formula  space group  system  expt.  theory  remark  result
zinc-blende ZnS  -  +0.8% biaxial strain in the (110) plane  unstrained ZnS (F-43m): volume 19.84 Å³/atom (diffraction)  PBEsol  -  volume 19.4 Å³ per atom
ordered Mg₀.₅Zn₀.₅Te  No. 160  +1.5% biaxial strain in the (0001) plane  -  DD-r²SCANH  -  calculated smallest direct gap 2.404 eV
HfIrSi₂  No. 31  -  -  PBEsol  without LO-TO splitting  top optical phonon 404 cm⁻¹
RbN₃  No. 123  -  -  PBEsol  -  calculated band gap 3.71 eV
Y4Al3GaO12  P-1  -  -  PBEsol  -  hole mass (harmonic mean over directions) 1.109 m_e; shear modulus (Hill average) 109.0 GPa; Young's modulus (Hill average) 277.1 GPa; highest zone-centre vibration of the computed cell 701.2 cm⁻¹; energy of mixing from YGaO3 and YAlO3 in the Pnma structure 4.389 meV/atom; Poisson's ratio (Hill average) 0.271
K2Cd2OSe2  C2/m  -1.5% biaxial strain in the (010) plane  -  SevenNet-0 (machine-learned potential)  -  energy relative to the unstrained cell 1.621 meV/atom; mean in-plane stress, positive in tension -0.654 GPa
SnSTe  No. 187  -  -  r²SCAN+rVV10  -  density of states within about 0.2 eV of the Fermi level 0.545 states/eV per atom
In₅AlN₃P₃  No. 156  +5.4% shear strain between [0001] and [1-100]  -  WC  -  density of states within about 0.4 eV of the Fermi level 0.068 states/eV per atom; energy relative to the unstrained cell 5.115 meV/atom; shear stress 1.537 GPa
Ga₄NAs₂Sb  No. 121  -  -  PET-OMat-S (machine-learned potential)  without LO-TO splitting  top optical phonon 494 cm⁻¹
LaNiZnSi  No. 160  -  -  PET-OMat-S (machine-learned potential)  -  energy of formation -0.51 eV per atom
ZnSnO₃  No. 38  -  -  PBEsol  doubtful  hole mass (harmonic mean over directions) 1.426 m_e
AgZn₂AlTe₄  No. 121  -  -  LDA  -  mean electron mass 0.08 electron masses
ilmenite MgTiO₃  -  -2.4% uniaxial strain along [1-100]  -  AM05  -  energy relative to the unstrained cell 4.729 meV/atom; uniaxial stress, positive in tension -6.119 GPa
LaYCo₂Ge₂Si₄  No. 38  -  -  r2SCAN  -  density 5.995 g/cm³; mean distance to the nearest neighbour 2.416 Å; lattice constant a 5.866 Å; lattice constant b 5.865 Å; lattice constant c 9.713 Å; mean distance from the Co site to its 5 nearest neighbours 2.266 Å
CrIrSe  Cmcm  -  -  HSE06+D3(BJ)  -  calculated band gap 0.00 eV
CaLaIr  No. 156  -  -  HSE06  -  bulk modulus 28 GPa